Within r2SCAN meta-GGA, ZrTaV<sub>2</sub>GeSi (Pm) is found to have an energy of formation of -0.66 eV/atom.

ordered In<sub>0.6</sub>Al<sub>0.4</sub>P<sub>0.2</sub>Sb<sub>0.8</sub> (C2) was studied in DFT (PBEsol), where its energy of formation equals -0.13 eV/atom.

Zr<sub>2</sub>TiGe<sub>6</sub> (C222) was studied in HSE06 hybrid DFT, where its energy of formation equals -0.50 eV/atom.

Within PET-OMAD-S (machine-learned potential), MgY<sub>2</sub>Ag (Ima2) (remark: doubtful: it relaxed to a cell whose proportions differ from the given one's by over 8%) is found to have an energy of formation of -0.13 eV/atom.

Within DFT (PBEsol), Cu4SnO5 (I4/m) is found to have an energy of formation of -0.73 eV/atom.

Ni2CuS6 (C2/m) was studied in r²SCAN+rVV10, where its energy of formation equals -0.33 eV/atom.

Within PBEsol+D3(BJ), AlSe<sub>2</sub> (Pa-3) (remark: doubtful: it includes the strain energy of another functional's geometry) is found to have an energy of formation of -0.53 eV/atom.

MoSnPtS<sub>6</sub> (P3m1) was studied in r²SCAN+rVV10, where its energy of formation equals -0.56 eV/atom.

Ba<sub>3</sub>CrN<sub>3</sub> (Cmcm) was studied in MS-B86bl (remark: doubtful: it includes the strain energy of another functional's geometry), where its energy of formation equals -0.55 eV/atom.

Within r²SCAN-L, Pd<sub>7</sub>PbAs<sub>2</sub> (I4/mmm) is found to have an energy of formation of -0.31 eV/atom.

Within HSE06 hybrid DFT, B2 Mo<sub>0.5</sub>W<sub>0.5</sub> (Pm-3m) is found to have an energy of formation of -0.01 eV/atom.

Within r²SCAN+rVV10, YGeTeO<sub>6</sub> (P312) (remark: doubtful: it includes the strain energy of another functional's geometry) is found to have an energy of formation of -2.14 eV/atom.

Within r2SCAN meta-GGA, Sr<sub>2</sub>Si<sub>3</sub>O<sub>8</sub> (C2/m) is found to have an energy of formation of -3.02 eV/atom.

Within rSCAN, NbTaGe (P4/nmm) (remark: doubtful: it includes the strain energy of another functional's geometry) is found to have an energy of formation of -0.37 eV/atom.

WCoPt2 (P4/mmm) was studied in DFT-LDA (remark: not the ground state; doubtful: it includes the strain energy of another functional's geometry), where its energy of formation equals -0.08 eV/atom.

YCrNi<sub>4</sub> (F-43m) was studied in r2SCAN meta-GGA, where its energy of formation equals -0.20 eV/atom.

Within PET-OMat-S (machine-learned potential), Ni2Co5Cu (Cmmm) is found to have an energy of formation of 0.06 eV/atom.

Within PET-OMat-S (machine-learned potential), BaZnBiH (P3m1) is found to have an energy of formation of -0.55 eV/atom.

V<sub>4</sub>Fe<sub>4</sub>Zn<sub>3</sub>Cu (I4mm) was studied in r2SCAN meta-GGA (remark: doubtful), where its energy of formation equals -0.01 eV/atom.

Within r2SCAN meta-GGA, YHfPt<sub>6</sub> (P4/mmm) is found to have an energy of formation of -1.12 eV/atom.

Within DFT (PBEsol), Zr<sub>3</sub>Ge<sub>4</sub> (Cmcm) is found to have an energy of formation of -0.74 eV/atom.

ReCo<sub>2</sub>Ge (Fm-3m) was studied in r²SCAN-L, where its energy of formation equals 0.25 eV/atom.

TiB2 (R-3m) was studied in DFT (PBEsol), where its energy of formation equals -0.71 eV/atom. In experiments on TiB2 (P6/mmm), the formation enthalpy is -323.9 kJ/mol.

Ba<sub>3</sub>Sr<sub>2</sub>CdO<sub>6</sub> (C2) was studied in r2SCAN meta-GGA, where its energy of formation equals -2.57 eV/atom.